How well do first-principles methods describe Na2Pr4O2Cl9 (P21/m)?

Volume: experiment: 24.35 Å³/atom (diffraction) | calculated: r2SCAN 24.95 Å³/atom